Calculated properties

Within r2SCAN, the (010) surface of Rb2HOCl in P21/m (8.8 Å film) is found to have a calculated energy gap of 3.87 eV.

S on the As site in MgZnSn2As4 in I-4 (1 in 16) was studied in r2SCAN, where its substitution energy equals -0.12 eV.

Within r2SCAN, TiTa3NbC4 in Cm is found to have a D_calc of 11.13 g/cm³, an average distance from each atom to its closest neighbor of 2.097 Å, a cell length a of 9.892 Å, a b lattice parameter of 4.461 Å, a cell parameter along the c axis of 6.987 Å and an angle β between the conventional lattice vectors a and c of 134.9 degrees.

A neutral Al-on-Hf antisite in Hf2Ga2Al in Fdd2 (30-atom cell) was studied in r2SCAN, where its density of states within about 0.4 eV of the Fermi energy equals 0.425 states/eV per atom.

Ba2ThCu2Se5 in C2/m was studied in PBEsol, where its hole conductivity effective mass (directional harmonic mean) equals 0.490 m_e, its modulus of rigidity (Hill average) equals 26.35 GPa, its Young's modulus E in the Hill approximation equals 66.92 GPa, its Poisson's ratio (Voigt–Reuss–Hill average) equals 0.270 and its isotropic aggregate VP equals 3.536 km s⁻¹.

The (110) facet of Mo3Cr4 in I4/mmm (10.5 Å film) was studied in r2SCAN, where its average distance from each atom to its closest neighbor equals 2.449 Å, its geometric slab thickness excluding atomic radii equals 8.554 Å and its separation of the closest pair of atoms equals 2.334 Å.

Within r2SCAN, the (110) facet of CrNiN2 in I-42d (9.1 Å film) (remark: doubtful) is found to have a density of states within about 0.2 eV of the Fermi energy of 0.267 states/eV per atom and a maximum spin magnetic moment on a single atom of 1.488 Bohr magnetons.

HfTiV2O8 in Pm was studied in LDA, where its net spin moment equals 0.17 μB per atom.

The (100) surface of ZrIn3 in I4/mmm (6.3 Å film) was studied in PBEsol, where its surface formation energy equals 1.29 J m-2.

Within PBEsol, MgZr in P4/nmm is found to have a V/N of 22.2 A^3/atom.

Ta3V3CrGa in R3 was studied in MACE-MPA-0 (machine-learned potential), where its heat of formation equals -0.05 eV per atom.

Within HSE12s, the (100) facet of ZrNbGa in I4/mmm (7.6 Å film) is found to have a density of states within about 0.2 eV of the Fermi energy of 0.794 states/eV per atom.

Within HSE06, YTaN2 in R-3m (remark: doubtful: it includes the strain energy of another functional's geometry) is found to have a heat of formation of -1.45 eV per atom.

Within HISS, the (100) facet of YSc2N3 in P21/m (5.6 Å film) (remark: doubtful: it includes the strain energy of another functional's geometry) is found to have a surface formation energy of 3.20 J m-2.

scheelite-type BaMoO4 in I41/a was studied in PBEsol, where its V/N equals 16.5 A^3/atom. Experimentally, it has a volume of 16.67 Å³/atom (298 K, diffraction).

HfTi2Si3 in C2 was studied in r2SCAN, where its compression modulus equals 155 GPa.

Within r2SCAN, the neutral H interstitial in Hf3Ti2Se9Te in P3m1 (45-atom cell) is found to have a density of states within about 0.4 eV of the Fermi energy of 0.260 states/eV per atom.

Within r2SCAN, the (010) facet of Sn3Si6C in Imm2 (3.9 Å film) is found to have an ionisation energy of 4.88 eV.

Ge on the P site in KH2CoPO5 in Pmn21 (1 in 4) was studied in PBEsol, where its substitution energy equals 3.17 eV.

Sc2Te5S in Cm was studied in r²SCAN+D3(BJ), where its D_calc equals 5.878 g/cm³, its average distance from each atom to its closest neighbor equals 2.833 Å, its cell length a equals 8.499 Å, its b lattice parameter equals 8.251 Å, its cell parameter along the c axis equals 12.41 Å and its angle β between the conventional lattice vectors a and c equals 99.21 degrees.

Within LDA, Sr2Ca2Pt2Pd in R3m is found to have a calculated energy gap of 0.00 eV.

Ge substituting for Al in Sr3AlO4F in I4/mcm (1 in 4) was studied in optB86b-vdW (remark: doubtful: it includes the strain energy of another functional's geometry), where its substitution energy equals 5.51 eV.

The (101) facet of Ti5Rh4Pd in P4/mmm (11.5 Å film) was studied in SOGGA, where its work function φ equals 3.89 eV.

Within r²SCAN+SOC, a neutral Sn vacancy in Zr5AgSn3 in P63/mcm (36-atom cell) is found to have a density of states within about 0.4 eV of the Fermi energy of 0.688 states/eV per atom.